Simulation summary

1. CuInSnTeSe₃ [P1, triclinic]: PET-MAD-S 1.6+D3(BJ) (machine-learned potential) atomic volume 27.7 Å3/atom
2. ScRu₂Ga₂ [P4/mbm, tetragonal], neutral antisite Sc on the Ru sublattice (ScRu), 30-atom cell: PBEsol density of states N(E) averaged over approximately EF ± 0.4 eV 0.523 states/eV per atom
3. TeO₂ [C2/c, monoclinic], Se on the Te site (SeTe), 1 in 8: optB88-vdW calculated maximum bandgap in the neighbourhood of the Fermi energy 2.686 eV, calculated energy gap between occupied and unoccupied states 2.686 eV [observed: undoped TeO2 (P41212): band gap 3.58 eV (powder, 295 K, diffuse reflectance)]
4. SnGe₂C₃Si₂ [P1, triclinic]: r2SCAN (remark: doubtful: the gap is so narrow that the bands may be inverted) effective mass of electrons 0.23 m_e